Computed values

According to optPBE-vdW, Au_Rh in Mg₂NbRh₄In [P4/mmm] (1 of 16 replaced) has an average DOS within approximately ±0.4 eV of the Fermi level of 0.483 states/eV per atom.
At the r²SCAN+rVV10 level, neutral Oᵢ in VNi₁₄Ge [P4/mmm] (calculated in a cell of 32 atoms) shows an average DOS within approximately ±0.4 eV of the Fermi level of 0.976 states/eV per atom, a spin polarisation of the electronic states near the Fermi level of -58.17 %, a total magnetic moment per cell of 12.71 μ_B and a largest local magnetic moment (spin contribution) of 0.855 μ_B.
At the DFT-PBEsol level, the (100) surface of LaPdSn2 [Cmcm] (11.2 Å film) shows a surface formation energy of 1.06 J m⁻².
At the BEEF-vdW level, Te_I in CaI₂ [R-3m] (1 of 24 replaced) (remark: doubtful: differences from other cells or methods may come from unequal k-meshes, smearings or other settings) shows a largest local magnetic moment (spin contribution) of 0.394 μ_B.
According to vdW-DF2, Na_Hg in AgCuHgGeTe₄ [I-4] (1 of 5 replaced) has a calculated HOMO-LUMO energy gap ΔE_HL of 0.000 eV.
According to WC, the (110) surface of ZrTiNbN3 [I4mm] (8.8 Å film) has a work function of 2.69 eV.
According to MACE-MPA-0 (machine-learned potential), MnSnPb [Ima2] has a bulk modulus of 46 GPa.
At the DFT (r2SCAN) level, the YbCdSn (10-10) surface [P-62m] (19.4 Å thick film) shows a work function of 3.47 eV.
According to DFT (r2SCAN), neutral Vac_Ba in Ba₂HfMoO₆ [Fm-3m] (calculated in a cell of 40 atoms) has an average nearest-neighbor outward relaxation at the defect site of 0.060 Å and a maximum displacement of a host atom from its unrelaxed position of 0.067 Å.
According to hybrid DFT (HSE06), B1 UAs has a total magnetic moment per atom of 1.32 μB/atom.
According to rVV10, a neutral Sn vacancy (site 1 of 4) in Sn4S5Te3 [P3m1] (36-atom cell) has an average DOS within approximately ±0.4 eV of the Fermi level of 0.389 states/eV per atom.
At the r²SCAN+D4 level, the InGa₂As₂Sb (010) surface [Cm] (8.4 Å thick film) shows an electron affinity (EA) of 3.84 eV.
According to mTASK, the Zr₂Sn (100) surface [Pnma] (11.8 Å thick film) has an average DOS within approximately ±0.2 eV of the Fermi level of 0.831 states/eV per atom.
At the DFT-PBEsol level, the (100) surface of Mg2Y2Cu [Ibam] (9.5 Å film) shows a work function of 3.20 eV.
At the hybrid DFT (HSE06) level, Se_P in InAl₃N₃P [P3m1] (1 of 4 replaced) shows an average DOS within approximately ±0.4 eV of the Fermi level of 0.051 states/eV per atom.
At the GW (G₀W₀@r²SCAN) level, B_O in MgO₂ [Pa-3] (x_B = 12.5%) shows a calculated widest DOS gap near the Fermi level E_F of 2.895 eV and a calculated HOMO-LUMO energy gap ΔE_HL of 2.895 eV. Experimentally, MgO2 (Pa-3) has an optical gap of 4.41 eV (nanostructure, UV-Vis absorption).
According to DFT (LDA), Sr₄CdInSn₂ [Pmm2] has a calculated energy band gap of 0.00 eV.
According to DD-r²SCANH, H₃CdSeBr₃ [P1] has a calculated energy band gap of 4.73 eV.
At the DFT (r2SCAN) level, neutral Ga_Mg in MgLaCuGa [F-43m] (relative to the pure elements, supercell of 32 atoms) shows an energy of formation of 0.21 eV.
At the hybrid DFT (HSE06) level, the Ta₃Nb₈ (001) surface [C2/m] (12.4 Å thick film) shows a work function of 3.72 eV.
At the hybrid DFT (HSE06) level, Lu_Y (next to 3 Bi, 2 Ga and 10 Y) in Y₁₀Ga₃Bi₃ [P-62m] (1 of 20 replaced) shows an average DOS within approximately ±0.4 eV of the Fermi level of 0.476 states/eV per atom.
At the rev-vdW-DF2 level, Cu3Au-type Pt₃In shows an average DOS within approximately ±0.4 eV of the Fermi level of 0.703 states/eV per atom.
At the DFT (r2SCAN) level, neutral Co_Ni in Co₂NiAl₃ [P3m1] (calculated in a cell of 54 atoms) (remark: doubtful: the cells may differ in a second way, such as a distortion that only some of them made, so their differences needn't come from the stated change) shows a total magnetic moment per cell of 27.79 μ_B and a largest local magnetic moment (spin contribution) of 1.863 μ_B.
According to DFT (LDA), Mo_Ti in LiNbO3-type MgTiO₃ (1 of 8 replaced) has a calculated widest DOS gap near the Fermi level E_F of 2.609 eV and a calculated HOMO-LUMO energy gap ΔE_HL of 0.000 eV. Measurements on undoped MgTiO3 (geikielite, R-3) find a band gap of 3.7 eV.
At the r²SCAN+SOC level, Y_Zr in ZrNiGa [P-62m] (1 of 9 replaced) shows an average DOS within approximately ±0.4 eV of the Fermi level of 0.414 states/eV per atom.
According to hybrid DFT (HSE06), AlIn₃N₄ [Pm-3m] has a G_VRH of 125.9 GPa, a polycrystalline Young's modulus (Hill) of 314.3 GPa, a VRH Poisson's ratio of 0.248, a longitudinal sound velocity v_l (polycrystalline) of 7.016 km/s, an isotropic aggregate V_S of 4.060 km/s and a θ_D from the mean sound velocity of 592.4 K.
At the HSE06+D3(BJ) level, Ba_Ti in 1T-TiS₂ (x_Ba = 11.1%) shows a calculated widest DOS gap near the Fermi level E_F of 0.429 eV and a calculated HOMO-LUMO energy gap ΔE_HL of 0.000 eV. Measurements on undoped TiS2 (P-3m1) find a band gap of 0.2 eV (approximate, degenerate semiconductor).
At the DFT-PBEsol level, a neutral Ga vacancy (6-fold site) in Y3Cu2Ga9 [C2/m] (28-atom cell) shows an average nearest-neighbor outward relaxation at the defect site of -0.290 Å and a maximum displacement of a host atom from its unrelaxed position of 0.763 Å.
At the DFT-PBEsol level, the (100) surface of BaPdP [I41md] (8.7 Å film) shows a surface formation energy of 0.84 J m⁻².
According to DFT (LDA), Sr₂Ca₂SiGe [Imma] (remark: doubtful: the gap is so narrow that the bands may be inverted) has a m_e* of 0.32 m0.
According to DFT (LDA), the Ag₄Cu₃ (110) surface [C2/m] (10.9 Å thick film) (remark: doubtful: it includes the strain energy of another functional's geometry) has a surface formation energy of 1.53 J m⁻².
At the HSE06+D3(BJ) level, I_Se (site 2 of 4) in TiMo₃Se₈ [P-6m2] (1 of 24 replaced) (remark: doubtful: it includes the strain energy of another functional's geometry) shows a substitution energy E_sub of 1.44 eV.